Calculated properties

compound & space group & functional & result & measured \\
\hline
intermetallic Ba$_{3}$CaCu & No. 221 & DFT (r2SCAN) & colour CIELAB (L*) 85; colour CIELAB (a*) -6; colour CIELAB (b*) 24; colour CIELAB (C*) 25 & - \\
B2 CdLa & - & DFT (r2SCAN) & unscreened plasma energy of free electrons 4.22 eV; lowest plasmon 8.61 eV; plasmonic quality −ε1/ε2 at 633 nm 0.24; sunlight absorbed by an opaque piece 40 %; daylight through a 10 nm film 26 %; mean interband ε2 from 800 to 2500 nm 31 & - \\
Na2InAlTe4 & I-4 & r2SCAN+rVV10 & energy above hull 14 meV/atom; cohesive energy 3.09 eV/atom; density 4.14 g/cm³; formation energy with spin-orbit coupling -0.749 eV/atom & - \\
intermetallic CoIrGaAl & No. 216 & DFT (r2SCAN) & nearest neighbours (Co–Al) 2.55 Å; nearest neighbours (Co–Ga) 2.55 Å; nearest neighbours (Ir–Ga) 2.55 Å & - \\
La11Pd4Al9 & Cmmm & DFT (r2SCAN) & electrons per atom (filled shells, Al 3p) 2.0; band centre from the Fermi level (filled shells, Al 3p) -1.62 eV & - \\
TlFeTiS3 & P-1 & r2SCAN shifted to the HSE06 gap & calculated onset above band gap 0.01 eV; onset of direct absorption at 10 per μm 1.20 eV; direct absorption at 589 nm 15 per μm; efficiency of an ideal solar cell 0.5 μm thick by direct absorption 33.1 % & - \\
intermetallic Ba$_{2}$Sr$_{6}$Pd & No. 225 & DFT (r2SCAN) & calculated band gap 0.00 eV & - \\
intermetallic Y$_{2}$CoIr$_{3}$Ga$_{4}$ & No. 115 & DFT (r2SCAN) & states at Fermi level with spin-orbit coupling 0.45 per eV per atom & - \\
Ag$_{8}$S$_{2}$Se & No. 12 & DFT (r2SCAN) & mean Bader charge (Ag) 0.25 e; mean Bader charge (Se) -0.56 e; mean Bader charge (S) -0.71 e & - \\
scheelite-type KO$_{4}$Ru & - & DFT (r2SCAN) & volume 16.8 Å³/atom & volume 17.03 Å³/atom (diffraction) \\
lanthanum zirconium tantalum oxide LaZrTa$_{3}$O$_{11}$ & No. 5 & DFT (r2SCAN) & electron density of states mass 8.2 m_e; effective density of conduction states at 300 K 5.9e+20 per cm³; distance to the next conduction band 0.02 eV; hole mass 1.9 m_e; hole density of states mass 2.2 m_e; effective density of valence states at 300 K 8e+19 per cm³ & - \\
Cs$_{2}$O$_{4}$SiZn & No. 36 & hybrid DFT (HSE06) & calculated band gap 5.18 eV & - \\